First-principles data

compound; symmetry; case; method; result; expt.
ordered In0.8Ga0.2P0.8As0.2; Cm, monoclinic; -; PBEsol; "a 21.43 Å; b-axis lattice constant 4.116 Å; c lattice constant 5.821 Å; mass density 4.890 g cm⁻³; ⟨d_NN⟩ 2.480 Å; β angle of the conventional unit cell 105.7 degrees"; -
Hf2S2SeTe; Pm; -; r²SCAN+D3(BJ); "a 6.274 Å; b-axis lattice constant 3.735 Å; c lattice constant 6.464 Å; mass density 6.881 g cm⁻³; ⟨d_NN⟩ 2.610 Å; β angle of the conventional unit cell 90.30 degrees"; -
ordered InGa0.5Al0.5O3; R3, rhombohedral; -; PBE; "a 5.290 Å; c lattice constant 13.94 Å"; -
YB6; Pm-3m, cubic; Er substituting for Y (Er_{Y}), doped with 25% erbium; LDA; "a 4.043 Å; average distance from the impurity site to the 24 nearest atoms 2.970 Å; per-atom volume change ΔV/V_0 0.186 %"; -
Hf4CN3; Cmmm, orthorhombic; -; r2SCAN; "a 6.434 Å; b-axis lattice constant 9.085 Å; c lattice constant 3.209 Å"; -
ordered GaTe0.5Se0.5; P63mc, hexagonal; Sb substituting for Se (Sb_{Se}), 1-in-8 replacement; PBE+D3(BJ); "a 3.966 Å; c lattice constant 16.16 Å; average distance from the impurity site to the 3 nearest atoms 2.615 Å; per-atom volume change ΔV/V_0 0.299 %"; -
Pb3ZrTi2O9; Pmm2; -; r2SCAN; "a 3.978 Å; b-axis lattice constant 11.83 Å; c lattice constant 4.323 Å"; -
ordered ZnS0.5Se0.5; R3m, rhombohedral; Bi substituting for Se (Bi_{Se}), 1-in-7 replacement; PBEsol; "a 3.894 Å; c lattice constant 19.36 Å; average distance from the impurity site to the 4 nearest atoms 2.598 Å; per-atom volume change ΔV/V_0 2.292 %"; -
Se; P3121, trigonal; Br at a substitutional site (Br_{Se}), 1-in-27 replacement; PBE+D3(BJ); "a 4.045 Å; c lattice constant 5.208 Å; average distance from the impurity site to the 2 nearest atoms 2.693 Å; per-atom volume change ΔV/V_0 0.489 %"; -
InY2; P63/mmc, hexagonal; -; PBEsol; "a 5.317 Å; c lattice constant 6.642 Å; mass density 5.976 g cm⁻³; ⟨d_NN⟩ 3.154 Å; minimum distance between any two atoms 3.070 Å"; a = 5.37, c = 6.79 Å (diffraction)
PtZrS4; P3m1, trigonal; Cl substituting for S (Cl_{S}) (site 2 of 4), doped with 2.78% chlorine; PBE+D3(BJ); "a 3.584 Å; c lattice constant 10.98 Å; average distance from the impurity site to the 3 nearest atoms 2.679 Å; per-atom volume change ΔV/V_0 -0.019 %"; -
matlockite-type SrFCl; P4/nmm; S substituting for Cl, 1 in 8; r2SCAN; "a 4.125 Å; c lattice constant 7.047 Å; average distance from the impurity site to the 13 nearest atoms 3.280 Å; per-atom volume change ΔV/V_0 0.798 %"; -
ordered Mg0.5Zn0.5GeO3; R3, rhombohedral; Ga substituting for Ge (Ga_{Ge}) (site 2 of 2), doped with 25% gallium; PBE; "a 5.047 Å; c lattice constant 14.00 Å; average distance from the impurity site to the 6 nearest atoms 2.002 Å; per-atom volume change ΔV/V_0 0.750 %"; -
ordered Sn0.5Ge0.5Se0.5Te0.5; R3m, rhombohedral; -; PBE; "a 4.247 Å; c lattice constant 21.80 Å; mass density 5.820 g cm⁻³; ⟨d_NN⟩ 2.867 Å; minimum distance between any two atoms 2.864 Å"; -
GeSb2Te4; R-3m, rhombohedral; Bi substituting for Sb (Bi_{Sb}), 1-in-8 replacement; PBEsol; "a 4.251 Å; c lattice constant 39.03 Å; average distance from the impurity site to the 6 nearest atoms 3.137 Å; per-atom volume change ΔV/V_0 0.788 %"; -
As4P; Cm; -; PBE+D3(BJ); "a 13.41 Å; b-axis lattice constant 3.730 Å; c lattice constant 9.184 Å"; -